First-principles data

PBEsol predicts that MgInAlTe4 [I-4] has a volume of 33 Å³ per atom.
MACE-MPA-0 (machine-learned potential) predicts that RbTl2NbSe4 [I-42m] (at 3 GPa) has a volume of 29 Å³ per atom.
HSE06 predicts that RbCdIrI2Br2Cl2 [P1] has a volume of 36 Å³ per atom.
PBEsol predicts that Cs3RbBr4 [Cmmm] (+1% uniaxial strain along [001]) has a volume of 45 Å³ per atom.
LDA predicts that TlMgScI2Br4 [C2] (remark: doubtful: it relaxed to a cell whose proportions differ from the given one's by over 8%) has a volume of 31 Å³ per atom.
PBEsol gives ScZnRhO4 [Imma] (+0.75% biaxial strain in the (100) plane) a volume of 11 Å³ per atom.
r2SCAN gives CaSnSe2 [P4/mmm] a volume of 27 Å³ per atom.
SevenNet-l3i5 (machine-learned potential) predicts that Sr2FeO2Cl2 [I4/mmm] has a volume of 19 Å³ per atom.
r2SCAN predicts that CrIr5 [Cmmm] has a volume of 14 Å³ per atom.
MACE-MPA-0 (machine-learned potential) gives Zr2NbCN [C2] a volume of 14 Å³ per atom.
PBEsol predicts that Ca6HfO8 [Fm-3m] has a volume of 14 Å³ per atom.
r2SCAN predicts that Ba4As2BrI [R-3m] has a volume of 41 Å³ per atom.
r2SCAN+D3(BJ) gives γ-SeO2 [Pmc21] a volume of 14 Å³ per atom. As measured, SeO2 (P42/mbc) has a volume of 14.65 Å³/atom (173 K, diffraction).
r2SCAN gives KIF2 [P6_3/mmc] a volume of 26 Å³ per atom.
r2SCAN gives MgCdZn2TeSe3 [Cm] a volume of 27 Å³ per atom.
PBEsol predicts that AgCu2Sn [I-4m2] has a volume of 15 Å³ per atom.
HSE06 gives CdHgTe2 [R3m] a volume of 35 Å³ per atom.
HSE06 predicts that InTa3B8 [P6/mmm] has a volume of 10 Å³ per atom.
SevenNet-0 (machine-learned potential) predicts that Ba3HgN2O [P4/mmm] has a volume of 25 Å³ per atom.
HSE06 gives Ta10AgAu [C2/m] a volume of 18 Å³ per atom.
PET-MAD-S 1.6 (machine-learned potential) predicts that Mo2O3 (dimolybdenum trioxide) [R-3c] (+0.5% uniaxial strain along [11-20]) has a volume of 10 Å³ per atom.
PBEsol predicts that BaAsO3 [Fm-3m] has a volume of 13 Å³ per atom.
SevenNet-0 (machine-learned potential) predicts that BaPdO3 [P6_322] has a volume of 18 Å³ per atom.
r2SCAN gives Ga5N2AsSb2 [R3m] a volume of 20 Å³ per atom.